DFT results

At the PET-OMAD-S (machine-learned potential) level, La2B3C [Imm2, No. 44] shows a lowest optical phonon at the zone centre (negative if imaginary) of 104.3 cm⁻¹. According to EAM (force field), CuAu2Fe [P4/mmm, No. 123] has a lowest optical phonon at the zone centre (negative if imaginary) of 67.19 cm⁻¹. At the rVV10 level, AsSeCl [P3m1, No. 156] shows a volume of 24.6 Å³/atom. According to HSE06, ordered Ge0.5Si2.5C [Pmm2, No. 25] (remark: doubtful) has a calculated smallest direct gap of 0.437 eV. According to r2SCAN+rVV10, CaSnCl4 [C2/m] (remark: without LO-TO splitting) has a highest zone-center phonon frequency of 248 cm-1. At the r2SCAN level, Ag4SrSb2 [R-3m, No. 166] (uniaxial [11-20] strain of +1%) shows a volume of 23.6 Å³/atom. Measurements on unstrained Ag4SrSb2 (R-3m) find a volume of 23.19 Å³/atom (295 K, diffraction). According to PET-OMat-S (machine-learned potential), NbHfO4 [I41md, No. 109] has a lowest optical phonon at the zone centre (negative if imaginary) of 83.95 cm⁻¹. According to WC, InScNa2I6 [R3, No. 146] has a mean electron effective mass of 1.28 m_e. At the PBEsol level, BiInTe2 [R3m, No. 160] shows an elastic constant C44 of 21.15 GPa, a Poisson's ratio (Hill average) of 0.289, a longitudinal speed of sound in a polycrystal of 2.676 km/s, a transverse speed of sound in a polycrystal of 1.459 km/s and an elastic Debye temperature of 150.8 K. According to PET-OMat-S+D3(BJ) (machine-learned potential), orthorhombic BaSi2 has a volume of 28.2 Å³/atom. Measurements on it find a volume of 29.03 Å³/atom (diffraction). At the LDA level, ordered Cs0.2K0.4Na0.4H [C2/m, No. 12] shows a hole mass (harmonic mean over directions) of 1.381 m_e. According to r2SCAN, ZrGaAl2 [Fmmm] has a volume of 17.5 Å³/atom. According to OFR2, SnInAg [Cm, No. 8] (remark: doubtful: it includes the strain energy of another functional's geometry) has a formation energy of 0.09 eV/atom. At the DD-PBE0 level, ordered Mg0.25Cd0.5Zn0.25Te [Amm2, No. 38] shows a calculated band gap of 1.88 eV. At the PBEsol level, TiMgSiO5 [Cc, No. 9] shows a formation energy of -2.92 eV/atom. At the PBEsol+DMFT level, CuNiAs [F-43m, No. 216] shows a largest lasting moment of a d shell in the paramagnet of 0.069 μB, a largest instantaneous moment of a d shell of 0.979 μB and a mass enhancement of the quasiparticles of 1.190. At the mBEEF level, Fr5HBr4 [I4/m] shows a volume of 50.7 Å³/atom. According to PBEsol, La2O3 [R-3c] has a calculated band gap of 3.69 eV. Measurements on La2O3 (P-3m1) find a band gap of 5.4 eV. According to SevenNet-0 (machine-learned potential), Nb3MoC2N2 [P3m1, No. 156] has a lowest optical phonon at the zone centre (negative if imaginary) of 87.02 cm⁻¹. According to M08-HX, ordered LiIn0.5Al0.5Se0.5S1.5 [P1, No. 1] ((001) in-plane biaxial strain of +1.6%) has a calculated smallest direct gap of 5.922 eV. At the HSE06 level, PbHfO4 [Pmmm, No. 47] shows a calculated band gap of 1.72 eV. At the mBEEF level, La2CuAg [R3m] (remark: doubtful: it includes the strain energy of another functional's geometry) shows a formation energy of -0.09 eV/atom. According to PBEsol, Sn2GaMn6Si3 [Cmmm, No. 65] (at 16 GPa) has a longest distance from Mn to its first shell of neighbours of 2.765 Å and a change in volume of -9.447 %. According to r2SCAN, AuRb2Cl [Fm-3m, No. 225] has a mean electron effective mass of 0.56 m_e.